AlInMgO$_4$ (space group R3m, #160) was studied in PBEsol+U, where its V/N equals 11.2 Å3/atom.
Within PET-OMAD-S (machine-learned potential), W$_2$Si$_3$C$_5$ (space group R3m, #160) (-1% uniaxial strain along [0001]) is found to have a V/N of 11.2 Å3/atom.
Within LAK, BiTl$_2$Na (space group Fm$\bar{3}$m, #225) is found to have a V/N of 33.8 Å3/atom.
In experiments on ScLaO3 (Pnma), the volume is 13.31 Å³/atom (diffraction). cubic ScLaO$_3$ was studied in GGA-PBEsol, where its V/N equals 13.0 Å3/atom.